First-principles data

Calculations on cubic perovskite lead metastannate in Pm-3m, No. 221 with GGA-PBE yield a formation enthalpy of -1.3 eV/atom.

With GGA-PBEsol, we obtain for cubic LAO in Pm-3m, No. 221 (-4.5% strain along [111], no Poisson relaxation) (remark: without LO-TO splitting) a highest optical phonon frequency at Γ of 755 cm-1.

Calculations on HfSiO4 in Cmmm with GGA-PBEsol yield a lowest Γ-point phonon frequency excluding acoustic modes (imaginary reported as negative) of 140.0 cm-1.

With r²SCAN, we obtain for Nb2HfO6 in P42/mnm a ρ_calc of 7.042 g/cm3, an average nearest-neighbor distance ⟨dNN⟩ of 2.009 Å, a cell parameter a of 4.904 Å, a length of lattice vector c of 9.028 Å and a mean Hf-site bond distance (CN = 6) of 2.069 Å.

Calculations on CdAc4HgGe2 in R-3m, No. 166 with GGA-PBEsol yield a formation enthalpy of -0.5 eV/atom.

Measurements on InSb (F-43m) find a Poisson's ratio of 0.298 (isotropic average of measured elastic constants), a longitudinal speed of sound of 3.59 km/s (293 K) and a transverse speed of sound of 1.91 km/s (293 K). Measurements on InSb (zincblende, F-43m) find a hardness of 230 kgf/mm² and a Debye temperature of 200 K (0 K). With PBE+D3, we obtain for wurtzite indium(III) antimonide in P6_3mc, No. 186 a C44 of 16.36 GPa, a VRH Poisson's ratio of 0.294, a theoretical Vickers hardness (Hv, empirical model) of 3.042 GPa, a longitudinal sound speed in the polycrystalline material of 3.515 km s⁻¹, a polycrystalline transverse sound velocity of 1.899 km s⁻¹ and a Debye temperature from elastic constants of 192.6 K.

Calculations on CoNi2GeSi2 in Pm (+1.5% biaxial strain in the (001) plane) with PET-OMat-S (machine-learned potential) yield a strain-induced change in total energy of 2.913 meV atom⁻¹ and an average of the two in-plane principal stresses (tension taken as positive) of 2.577 GPa.

With SevenNet-l3i5 (machine-learned potential), we obtain for MgScCH in P4/mmm, No. 123 a formation enthalpy of -0.3 eV/atom.

Calculations on Y3LuO6 in R3, No. 146 (ε_biax = +2.4% in the (0001) plane) with GGA-PBE yield a (0001) out-of-plane strain of -2.206 %.

Experiment gives VC (Fm-3m) a shear modulus of 157 GPa (298 K) and a Young's modulus of 430 GPa (cubic). Calculations on rock-salt VC in Fm-3m with GGA-PBEsol yield a density of states N(E) averaged over approximately EF ± 0.2 eV of 0.548 states/eV per atom, a ⟨vF⟩ of 4.775 10⁵ m/s, a G_VRH of 228.8 GPa, an isotropic Young's modulus in the Voigt–Reuss–Hill (VRH) scheme of 556.6 GPa, a C11 of 705.9 GPa and a C12 of 138.2 GPa.

Calculations on BaHg2CTe in P3m1, No. 156 with HSEsol yield a calculated bandgap energy of 0.0 eV.

Calculations on Fe2Co3Ni3 in P4mm, No. 99 (ε_biax = +4.5% in the (110) plane) with GGA-PBEsol yield a (110) out-of-plane strain of -2.542 %.